Relaxed structures from a DFT study of Sr on Hf's site in HfZrO4 (Cmmm)

They can include metastable forms and reference structures, such as a clean host or a free molecule. Learned potentials proposed many of the starting structures, and made any amorphous part.

A periodic cell (Hf11O48SrZr12), relaxed in DD-RSH-CAM with forces of up to 0.16 eV/Å left:
72
Lattice="6.855 -6.8707 0 -6.855 -6.8707 0 0 0 -9.7154" pbc="T T T"
O -1.311 -10.35 -9.691
Hf 3.463 -10.263 -9.709
O -2.252 -6.875 -9.708
O 4.487 -6.784 -9.711
O -5.222 -6.16 -8.828
O 0.528 -12.48 -8.107
Zr 0.075 -10.222 -8.119
O -3.464 -8.917 -8.114
O 3.402 -8.938 -8.092
O -0.029 -8.215 -8.096
Zr 3.31 -6.832 -8.123
O -0.059 -5.609 -8.117
O -3.252 -4.684 -8.073
O 3.364 -4.72 -8.112
Zr 0.016 -3.508 -8.079
Zr -3.403 -6.788 -7.994
O -0.005 -1.544 -7.777
O -1.302 -10.385 -6.558
O 4.758 -6.802 -6.551
Hf -3.428 -10.286 -6.492
O 1.356 -10.26 -6.478
Hf 0.006 -6.859 -6.454
O -2.119 -6.835 -6.455
O 1.359 -3.564 -6.454
Hf -3.386 -3.392 -6.468
O -4.749 -6.902 -6.39
O 2.066 -6.857 -6.432
O -1.321 -3.529 -6.438
Hf -0.002 -0.112 -6.433
O 0.004 -12.418 -4.899
Zr -0.001 -10.344 -4.878
O -3.423 -8.964 -4.869
O -0.039 -8.229 -4.892
Zr -3.478 -6.842 -4.871
Zr 3.493 -6.834 -4.88
O -0.015 -5.595 -4.854
O -3.467 -4.742 -4.861
O 3.487 -4.742 -4.873
Zr 0.003 -3.481 -4.857
O 0.009 -1.372 -4.88
O 3.497 -8.943 -4.848
Hf -0.003 -13.718 -3.259
Hf -3.422 -10.293 -3.258
O -1.333 -10.291 -3.26
O 1.337 -10.262 -3.272
O -2.057 -6.87 -3.285
Hf 0.07 -6.943 -3.263
O 2.094 -6.87 -3.299
O -1.347 -3.556 -3.272
O 1.365 -3.583 -3.288
Hf 3.436 -10.276 -3.246
O -4.709 -6.839 -3.218
O 4.738 -6.834 -3.228
O 0.06 -1.54 -2.034
O 0.029 -12.375 -1.79
Zr -3.246 -6.831 -1.786
Zr 0.027 -3.498 -1.673
Zr 0.009 -10.404 -1.642
O 3.443 -8.956 -1.633
O -3.466 -8.914 -1.611
O -0.075 -8.222 -1.635
Zr 3.367 -6.833 -1.622
O -0.071 -5.615 -1.637
O -3.435 -4.765 -1.595
O 3.405 -4.719 -1.626
Sr -0.163 -0.403 -0.071
Hf -3.415 -10.277 -0.003
O 1.362 -10.256 -0.021
Hf -0.066 -6.914 -0.036
O 1.96 -6.875 -0.028
O 1.329 -3.397 -0.015
O -1.293 -3.328 -0.03

A periodic cell (Hf11O48SrZr12, charge -2), relaxed in DD-RSH-CAM:
72
Lattice="6.855 -6.8707 0 -6.855 -6.8707 0 0 0 -9.7154" pbc="T T T"
Zr 0 -10.315 -8.077
O -3.413 -8.989 -8.094
O 3.413 -8.989 -8.093
O 0.002 -8.188 -8.09
Zr -3.391 -6.873 -8.104
Zr 3.393 -6.873 -8.104
O 0 -5.555 -8.089
O -3.412 -4.756 -8.094
O 3.415 -4.756 -8.094
Zr 0 -3.426 -8.078
O 0 -12.283 -7.832
O 0.001 -1.459 -7.834
O -1.346 -10.231 -6.454
O 1.347 -10.232 -6.454
O -4.727 -6.872 -6.482
Hf 0.001 -6.871 -6.473
O 4.729 -6.873 -6.481
O -1.345 -3.512 -6.455
O 1.347 -3.512 -6.455
Hf -3.427 -3.437 -6.473
Hf 3.428 -3.437 -6.473
Hf 0.001 -0.001 -6.46
O -2.079 -6.873 -6.447
O 2.081 -6.872 -6.448
O 0.001 -12.386 -4.858
Zr 0.001 -10.304 -4.858
O -3.471 -8.981 -4.858
O 3.471 -8.981 -4.858
O 0.001 -8.193 -4.858
Zr -3.435 -6.873 -4.858
Zr 3.437 -6.873 -4.858
O 0.001 -5.551 -4.858
O -3.47 -4.764 -4.858
O 3.472 -4.764 -4.858
Zr 0.001 -3.439 -4.858
O 0.001 -1.358 -4.858
O -1.346 -10.231 -3.262
O 1.347 -10.231 -3.262
O -2.079 -6.873 -3.269
O 2.081 -6.872 -3.268
O -1.345 -3.511 -3.262
O 1.347 -3.512 -3.261
Hf 0.001 -0.001 -3.256
O -4.728 -6.872 -3.234
Hf 0.001 -6.872 -3.244
O 4.729 -6.873 -3.235
Hf -3.427 -3.437 -3.243
Hf 3.428 -3.437 -3.243
O 0 -12.283 -1.884
O 0.001 -1.459 -1.882
Zr 0.001 -10.316 -1.639
O -3.412 -8.989 -1.622
O 3.413 -8.989 -1.622
O 0.002 -8.189 -1.626
Zr -3.39 -6.873 -1.612
Zr 3.394 -6.873 -1.612
O 0 -5.555 -1.627
O -3.412 -4.756 -1.622
O 3.415 -4.756 -1.622
Zr 0.001 -3.426 -1.639
O -1.33 -10.332 -0.001
O 1.332 -10.333 0
Sr -6.854 -6.868 0
O -4.545 -6.873 0
O -2.039 -6.873 0
Hf 0.001 -6.87 0
O 2.042 -6.871 0
O 4.547 -6.876 0
Hf -3.427 -3.437 0
O -1.33 -3.412 0
O 1.332 -3.413 0
Hf 3.428 -3.437 0

A periodic cell (Hf11O48SrZr12, charge -1, net moment 1 μB), relaxed in DD-RSH-CAM with forces of up to 0.10 eV/Å left:
72
Lattice="6.855 -6.8707 0 -6.855 -6.8707 0 0 0 -9.7154" pbc="T T T"
O -1.323 -10.326 -9.692
O 1.325 -10.323 -9.693
O -4.554 -6.841 -9.713
O 4.556 -6.841 -9.713
Sr 0.001 -0.113 -9.711
Zr 0.001 -10.106 -8.097
O -3.41 -8.982 -8.094
O 3.411 -8.981 -8.094
O 0.001 -8.131 -8.096
Zr -3.38 -6.869 -8.114
Zr 3.382 -6.869 -8.114
O 0.001 -5.547 -8.094
O -3.399 -4.755 -8.101
O 3.401 -4.755 -8.101
Zr 0 -3.453 -8.079
O 0.003 -12.285 -7.815
O 0 -1.486 -7.815
O -1.333 -10.265 -6.5
O 1.334 -10.267 -6.5
O -4.766 -6.843 -6.506
Hf 0.001 -6.825 -6.45
O 4.768 -6.843 -6.506
Hf -3.419 -3.444 -6.48
Hf 3.42 -3.444 -6.48
O -2.081 -6.859 -6.447
O 2.082 -6.858 -6.447
O -1.342 -3.529 -6.448
O 1.344 -3.528 -6.448
Hf 0.001 -0.148 -6.361
O 0 -12.417 -4.859
Zr 0.001 -10.34 -4.872
O -3.471 -8.973 -4.875
O 3.472 -8.973 -4.876
O 0.001 -8.213 -4.891
Zr -3.436 -6.862 -4.858
Zr 3.438 -6.862 -4.859
O -3.479 -4.759 -4.859
O 3.481 -4.759 -4.859
O 0.001 -5.57 -4.834
Zr 0.001 -3.492 -4.844
O 0.001 -1.393 -4.81
O -1.333 -10.244 -3.268
O 1.335 -10.243 -3.268
O -2.083 -6.884 -3.279
O 2.085 -6.884 -3.279
O -1.349 -3.518 -3.263
O 1.35 -3.518 -3.263
Hf 0.001 -13.72 -3.22
Hf -3.425 -10.294 -3.247
Hf 3.427 -10.294 -3.247
O -4.733 -6.868 -3.236
Hf 0.001 -6.935 -3.246
O 4.734 -6.868 -3.236
O 0.001 -1.471 -1.892
O 0.002 -12.303 -1.827
O 0.001 -5.561 -1.66
Zr 0.001 -10.334 -1.637
O -3.412 -8.981 -1.621
O 3.413 -8.981 -1.621
O 0 -8.197 -1.608
Zr -3.399 -6.862 -1.617
Zr 3.401 -6.862 -1.617
O -3.415 -4.747 -1.629
O 3.417 -4.747 -1.629
Zr 0.001 -3.437 -1.647
O -2.037 -6.869 -0.005
O 2.039 -6.869 -0.005
Hf 0.001 -6.809 -0.04
Hf -3.421 -3.436 -0.004
O -1.326 -3.411 -0.004
O 1.327 -3.412 -0.003
Hf 3.423 -3.437 -0.004

A periodic cell (Hf11O48SrZr12, charge +1, net moment 1 μB), relaxed in DD-RSH-CAM with forces of up to 0.26 eV/Å left:
72
Lattice="6.855 -6.8707 0 -6.855 -6.8707 0 0 0 -9.7154" pbc="T T T"
O -1.327 -10.359 -9.695
O -2.232 -6.869 -9.708
O -5.264 -5.867 -8.778
O 0.564 -12.415 -8.063
Zr 0.004 -10.109 -8.125
O 3.411 -8.96 -8.094
O -3.469 -8.924 -8.123
O -0.075 -8.151 -8.097
Zr 3.346 -6.846 -8.123
O -0.058 -5.584 -8.117
O -3.31 -4.743 -8.091
O 3.369 -4.736 -8.115
Zr 0.002 -3.491 -8.083
Zr -3.279 -6.85 -7.948
O 0.057 -1.504 -7.817
O -1.324 -10.369 -6.552
O 1.329 -10.279 -6.519
Hf 3.439 -10.277 -6.472
O -4.73 -6.915 -6.453
O 4.784 -6.818 -6.544
O 1.338 -3.567 -6.457
O -1.341 -3.521 -6.456
Hf 3.404 -3.444 -6.485
O -2.087 -6.854 -6.421
O 2.091 -6.869 -6.445
Hf 0.053 -6.828 -6.448
Hf -0.002 -0.174 -6.375
O 0.038 -12.435 -4.903
Zr -0.006 -10.347 -4.886
O -3.444 -8.972 -4.875
O 3.484 -8.963 -4.858
O -0.012 -8.232 -4.913
Zr -3.521 -6.858 -4.855
Zr 3.497 -6.85 -4.874
O -3.49 -4.762 -4.871
O 3.481 -4.753 -4.873
Zr -0.014 -3.511 -4.85
O -0.002 -5.595 -4.842
O 0.02 -1.387 -4.845
O -1.337 -10.289 -3.266
O 1.324 -10.256 -3.274
Hf 0.083 -6.973 -3.27
O -2.042 -6.886 -3.333
O 2.107 -6.89 -3.296
O -1.363 -3.566 -3.27
O 1.349 -3.583 -3.281
Hf 3.42 -3.427 -3.26
Hf 0.007 -13.703 -3.238
Hf 3.417 -10.301 -3.25
O -4.693 -6.851 -3.191
O 4.752 -6.837 -3.233
O 0.05 -1.533 -2.02
O 0.056 -12.377 -1.756
Zr -3.182 -6.853 -1.8
O -0.077 -5.612 -1.661
Zr 0.006 -3.495 -1.677
Zr 0.005 -10.387 -1.641
O 3.43 -8.974 -1.641
O -3.465 -8.917 -1.609
O -0.09 -8.216 -1.625
Zr 3.381 -6.844 -1.63
O -3.457 -4.792 -1.588
O 3.404 -4.733 -1.63
Sr -0.153 -0.399 -0.093
Hf 3.44 -10.263 -0.007
O 1.33 -10.222 -0.004
Hf -0.041 -6.859 -0.049
O 1.983 -6.874 -0.024
O 4.523 -6.819 -0.002
O 1.314 -3.408 -0.021
Hf 3.419 -3.429 -0.013
O -1.316 -3.344 -0.022
